HSE06 run on tetragonal MnIrO₄ [I4₁md] finished: calculated least direct gap = 1.56 eV
HSE06 run on Cu2MgSnS4 [I-42m] finished: calculated least direct gap = 1.51 eV, calculated band gap with spin-orbit coupling = 1.50 eV [experiment: band gap 1.6 eV]
HSE06 run on cubic Rb₂Pb₂O₃ [I2₁3] finished: calculated least direct gap = 2.58 eV
HSE06 run on orthorhombic La₂SnO₅ [Pnma] finished: calculated least direct gap = 4.51 eV, density = 6.44 g/cm³, energy above competing phases = 52 meV/atom
HSE06 run on tetragonal Al₂MoO₆ [P4₂/mnm] finished: calculated least direct gap = 2.21 eV
HSE06+D3 run on orthorhombic Sc₂TeSe₂ [Fddd] finished: calculated least direct gap = 0.52 eV, calculated band gap with spin-orbit coupling = 0.38 eV, density = 5.06 g/cm³, energy above competing phases = 18 meV/atom
HSE06 run on tetragonal NbON [I4₁md] finished: calculated least direct gap = 2.48 eV, calculated band gap with spin-orbit coupling = 2.07 eV [experiment: NbON (P21/c): optical gap 2.1 eV (at an unstated temperature, on a film), band gap 2.1 eV (film)]
HSE06 run on Ag3PdF6 [P21/c] finished: calculated least direct gap = 1.83 eV
HSE06 run on SrZnSe2 [I-42d] finished: calculated least direct gap = 2.20 eV
HSE06 run on tetragonal BeAl₂GeN₄ [I4̄2m] finished: calculated least direct gap = 4.52 eV, calculated band gap with spin-orbit coupling = 4.51 eV
HSE06 run on orthorhombic BiGaTe [Pnma] finished: calculated least direct gap = 1.04 eV, calculated band gap with spin-orbit coupling = 0.39 eV
HSEsol run on YCuW2O8 [P2/c] finished: calculated least direct gap = 2.51 eV, calculated band gap with spin-orbit coupling = 2.28 eV, density = 7.48 g/cm³, energy above competing phases = 17 meV/atom
HSE06 run on scheelite-type ThGeO₄ finished: calculated least direct gap = 6.12 eV, calculated band gap with spin-orbit coupling = 6.08 eV
r2SCANh run on monoclinic Al₂Te₄O₁₁ [P2₁], spin-unpolarized finished: calculated least direct gap = 4.07 eV, density = 5.08 g/cm³
HSE06 run on monoclinic GeVF₅ [C2/c] finished: calculated least direct gap = 3.15 eV, calculated band gap with spin-orbit coupling = 3.09 eV
HSE06 run on Ba3Sc4O9 [R-3] finished: calculated least direct gap = 5.32 eV, calculated band gap with spin-orbit coupling = 5.09 eV
HSE06 run on orthorhombic AgPtPS₂ [Cmc2₁] finished: calculated least direct gap = 1.34 eV, calculated band gap with spin-orbit coupling = 0.97 eV
HSE06 run on trigonal PbCu₂SiS₄ [P3₂21] finished: calculated least direct gap = 2.50 eV
HSE06 run on monoclinic NaGaP [C2/m] finished: calculated least direct gap = 0.91 eV
HSE06 run on monticellite (CaMgSiO4) [Pnma] finished: calculated least direct gap = 6.53 eV
HSE06 run on monoclinic BaMn₂O₄ [P2₁/c] finished: calculated least direct gap = 4.00 eV
HSE06 run on monoclinic Ag₂In₂Te₃Se [C2] finished: calculated least direct gap = 0.95 eV
HSE06 run on SbAsS3 [Pnma] finished: calculated least direct gap = 2.02 eV
HSE06 run on NaBiS2 [R-3m] finished: calculated least direct gap = 2.22 eV [experiment: NaBiS2 (alloy, Fm-3m): band gap 1.4 eV (nanostructure, optical absorption)]
HSE06 run on CdInSbTe [R3m] finished: calculated least direct gap = 0.73 eV, calculated band gap with spin-orbit coupling = 0.46 eV
HSE06 run on θ-Al2O3 [C2/m] finished: calculated least direct gap = 6.92 eV [experiment: Al2O3 (R-3c): band gap 8.8 eV]
HSE06 run on tetragonal ordered CdTe₀.₇₅Se₀.₂₅ [I4̄2m] finished: calculated least direct gap = 1.50 eV
HSE06 run on GaCrTeO6 [P42nm] finished: calculated least direct gap = 3.49 eV
HSE06 run on raspite-type PbWO₄ finished: calculated least direct gap = 4.02 eV, density = 8.16 g/cm³, energy above competing phases = -58 meV/atom [experiment: optical gap 3.75 eV (6 K, exciton band from reflectance with Kramers-Kronig analysis), density 8.52 g/cm³ (monoclinic)]
HSE06 run on orthorhombic Ba₂ZnSe₃ [Pnma] finished: calculated least direct gap = 2.66 eV
HSE06 run on cubic ScAlO₃ [Pm3̄m] finished: calculated least direct gap = 3.83 eV
HSE06 run on rhombohedral NaInO₂ [R3̄m] finished: calculated least direct gap = 3.68 eV, calculated band gap with spin-orbit coupling = 3.60 eV, density = 5.69 g/cm³, energy above competing phases = -153 meV/atom [experiment: band gap 3.9 eV (powder), band gap 3.9 eV (rhombohedral delafossite, powder, diffuse reflectance spectroscopy)]